DFT results

rhombohedral Al$_{2}$CTe [No. 160] by rev-vdW-DF2 → volume 19.6 Å³ per atom
orthorhombic AgCuSn$_{2}$ [No. 51] by DFT (PBE) → volume 22.1 Å³ per atom
molybdenum(IV) selenide (MoSe$_{2}$), two-dimensional structure, isotropic in-plane strain of -0.5% by revPBE → electron affinity 3.92 eV
orthorhombic MoAg [No. 65], under uniaxial strain of -1.2% in the [100] direction by DFT (PBEsol) → density of states within about 0.2 eV of the Fermi level 0.649 states/eV per atom, mean Fermi velocity 5.898 10⁵ m/s, energy relative to the unstrained cell 0.118 meV/atom, uniaxial stress, positive in tension -0.364 GPa
rhombohedral Co$_{2}$Pd$_{2}$Mn [No. 160], (0001) in-plane biaxial strain of -1.2% by DFT (PBEsol) (remark: doubtful) → density of states within about 0.2 eV of the Fermi level 1.187 states/eV per atom, largest spin moment on one atom 3.209 μB, energy relative to the unstrained cell 4.303 meV/atom
monoclinic GeSiN$_{2}$O [No. 4] by HSEsol → theoretical band gap 5.16 eV
TaMoSe4, sheet, -3% uniaxial strain in its plane, at right angles to a shortest lattice vector by DFT (PBE) → density of states within about 0.2 eV of the Fermi level 0.626 states/eV per atom, energy relative to the unstrained cell 9.201 meV/atom, uniaxial stress, positive in tension -2.873 N/m
monoclinic GeSn$_{3}$Si$_{2}$N$_{8}$ [No. 5], (001) in-plane biaxial strain of +0.75% by SevenNet-l3i5 (machine-learned potential) → energy relative to the unstrained cell 1.269 meV/atom, mean in-plane stress, positive in tension 2.098 GPa
WSeS [P-6m2], +1.2% biaxial strain in the (0001) plane by GFN1-xTB (tight binding) → hole mass (harmonic mean over directions) 0.688 m_e, energy relative to the unstrained cell 3.441 meV/atom, mean in-plane stress, positive in tension 2.523 GPa
rhombohedral Ge$_{2}$BiSbSe$_{5}$ [No. 160] by rev-vdW-DF2 → lattice constant a 4.014 Å, lattice constant c 50.80 Å, density 6.121 g/cm³, mean distance to the nearest neighbour 2.768 Å, shortest distance from Sb to its first shell of neighbours 2.831 Å, longest distance from Sb to its first shell of neighbours 2.965 Å
rhombohedral BiSb$_{3}$Se$_{3}$Te$_{3}$ [No. 160], (001) in-plane biaxial strain of -0.75% by HSEsol → theoretical smallest direct gap 0.249 eV
GaIn3Sb4 [Amm2], +1.2% uniaxial strain along [010] by DFT (PBEsol) → volume 33.3 Å³ per atom
Hf2ZrS4Se2, sheet, +3.2% uniaxial strain along a shortest lattice vector, other dimensions held by HSE06@PBE → electron affinity 4.59 eV
trigonal TaNbP$_{2}$ [No. 156] by DFT (r2SCAN) → formation energy -0.22 eV per atom
orthorhombic B$_{4}$N$_{3}$P [No. 38] by rVV10 → volume 10.8 Å³ per atom
cubic aluminium (Al) [No. 225] by DFT (r2SCAN) → volume 15.9 Å³ per atom; vs experiment: volume 16.41 Å³/atom (diffraction)
tetragonal Hf$_{2}$ZrTiO$_{8}$ [No. 121] by r2SCAN0 → theoretical band gap 6.05 eV
W$_{4}$STe$_{7}$, two-dimensional structure by DFT (PBE) → mean distance to the nearest neighbour 2.698 Å, height between the outermost atoms 11.88 Å, lattice constant a 3.455 Å, lattice constant b 6.205 Å, mean distance from the W site to its 8 nearest neighbours 2.771 Å
HfS2 [P-3m1], on the lattice of PtS2 by PBE+D3(BJ) (remark: without LO-TO splitting) → highest zone-center phonon 417 cm⁻¹; vs experiment: unstrained HfS2 (1T, P-3m1): highest zone-centre phonon 340.2 cm⁻¹ (300 K, Raman scattering)
orthorhombic WTaSi$_{4}$ [No. 65] by DFT (PBE) → density 9.303 g/cm³, mean distance to the nearest neighbour 2.663 Å, lattice constant a 4.608 Å, lattice constant b 8.021 Å, lattice constant c 4.609 Å, mean distance from the Ta site to its 10 nearest neighbours 2.665 Å
Sr3Hf2ZrO9 [P4/mmm] by DFT (LDA) (remark: doubtful: it includes the strain energy of another functional's geometry) → formation energy -3.66 eV per atom
trigonal Ge$_{2}$Si [No. 156], under uniaxial strain of +1.5% in the [11$\bar{2}$0] direction by GFN1-xTB (tight binding) (remark: doubtful: the gap is so narrow that the bands may be crossed or inverted) → theoretical band gap 0.10 eV
tetragonal PdHgPb$_{4}$ [No. 97], under uniaxial strain of +1% in the [001] direction by PET-OMat-S (machine-learned potential) → energy relative to the unstrained cell 0.725 meV/atom, uniaxial stress, positive in tension 0.818 GPa
trigonal Al$_{5}$InSb$_{6}$ [No. 157], (0001) in-plane biaxial strain of +1% by DFT (PBE) → volume 31.8 Å³ per atom